L12 VIr3: calculated and measured properties

Volume. Calculations give 13.28 Å³/atom with SCAN, 14.1 Å³/atom with optB88-vdW, 13.61 Å³/atom with DFT-HSE06, 14.73 Å³/atom with BLYP, 13.73 Å³/atom with vdW-DF-C09, 13.37 Å³/atom with DFT (LDA), 13.62 Å³/atom with MS2, 14.07 Å³/atom with DFT-PBE, 13.82 Å³/atom with DFT-r2SCAN, 13.64 Å³/atom with MS-B86bl, 14.08 Å³/atom with CHGNet 0.3.0 (machine-learned potential), 13.66 Å³/atom with DFT-PBEsol, 13.58 Å³/atom with HSE12 and 13.66 Å³/atom with SG4. Measurements give 13.85 Å³/atom (diffraction) and 13.83 Å³/atom (diffraction).

Lattice constant a. Calculations give 3.809 Å with DFT-r2SCAN and 3.795 Å with DFT-PBEsol. Measurements give 3.81 Å (diffraction) and 3.812 Å (L1_2).